Benchmark for Sc2BC2 (I4/mmm)

### Lattice constant a
| source | value | notes |
|---|---|---|
| GGA-PBE | 3.33 Å | calculated |
| GGA-PBEsol | 3.297 Å | calculated |
| r²SCAN | 3.34 Å | calculated |
| measured | 3.326 Å | diffraction |

### Lattice constant c
| source | value | notes |
|---|---|---|
| GGA-PBE | 10.67 Å | calculated |
| GGA-PBEsol | 10.6 Å | calculated |
| r²SCAN | 10.67 Å | calculated |
| measured | 10.674 Å | diffraction |